{"formula": "Si3Ge2Sn", "sg": "Imm2", "case": "(010) surface, 4.0 Å film, hydrogen-capped", "xc": "PW91", "ionisation energy [eV]": 4.80}
{"formula": "orthorhombic HfSiO4", "sg": "Cmmm, orthorhombic", "case": "(010) facet, t_film = 6.6 Å", "xc": "DFT (PBEsol)", "ionisation energy [eV]": 7.32}
{"formula": "monoclinic ZrSn2S6", "sg": "C2/m, monoclinic", "case": "2D sheet, 1-layer", "xc": "HSE06@PBE", "ionisation energy [eV]": 7.20}
{"formula": "PtS2", "sg": "P-3m1", "case": "sheet, 3 layers", "xc": "rVV10", "ionisation energy [eV]": 5.57}
{"formula": "6R-PbI2", "sg": "R-3m", "case": "sheet, 4 layers", "xc": "DFT-LDA", "ionisation energy [eV]": 6.45}
{"formula": "monoclinic HfTiS4", "sg": "P2/m, monoclinic", "case": "2D sheet, 1-layer", "xc": "PBE+D3(BJ)", "ionisation energy [eV]": 6.03}
{"formula": "InGa3Se4", "case": "2D sheet", "xc": "DFT (PBEsol)", "remark": "doubtful", "ionisation energy [eV]": 5.93}
{"formula": "Ge2SSe", "sg": "Cm", "case": "(010) surface, 9.6 Å film", "xc": "RPBE", "ionisation energy [eV]": 4.52, "expt.": "Ge2SSe (alloy, Pnma): ionisation energy 5.6 eV (XPS)"}
{"formula": "tetragonal In2Ga3As5", "sg": "I-4m2, tetragonal", "case": "(100) facet, t_film = 4.1 Å", "xc": "DFT (PBEsol)", "ionisation energy [eV]": 5.07}
{"formula": "orthorhombic HfZrO4", "sg": "Cmmm, orthorhombic", "case": "(010) facet, t_film = 13.8 Å", "xc": "DFT (PBE)", "ionisation energy [eV]": 7.36}
{"formula": "trigonal In2GaAsSb2", "sg": "P3m1, trigonal", "case": "(11-20) facet, t_film = 4.4 Å", "xc": "r2SCAN meta-GGA", "ionisation energy [eV]": 5.12}
{"formula": "monoclinic SnGeSeTe", "sg": "Pm, monoclinic", "case": "2D sheet, 2-layer-thick film", "xc": "DFT-LDA", "remark": "doubtful", "ionisation energy [eV]": 5.03}